Computed values

Task: estimate the PET-OMat-S (machine-learned potential) result for Zr2AuNiCu2In2 (P-4m2).
Answer: bulk modulus K 121 GPa

Task: estimate the r2SCAN meta-GGA result for BaAs3 (C2/m).
Answer: cell parameter a 10.22 Å, unit cell dimension b 7.837 Å, unit cell dimension c 6.100 Å, calculated density 5.360 g/cc, mean distance to the closest neighbouring atom 2.661 Å and conventional unit-cell parameter β 113.3 deg
Experiment gives BaAs3 (C2/m) a = 10.162 Å (quoted crystal data, on the paper's own axes).

Q: What does CHGNet 0.3.0 (machine-learned potential) give for NaCaIrH6 (P4/nmm)?
A: The mean atomic volume is 10.9 Å³/atom.

Q: What does r2SCAN meta-GGA give for PbSn4Se5 (C2/m) (+2.4% biaxial strain in the (001) plane, other dimensions held)?
A: The E_strained − E_unstrained is 11.93 meV/atom and the mean biaxial stress (tension positive) is 2.745 GPa.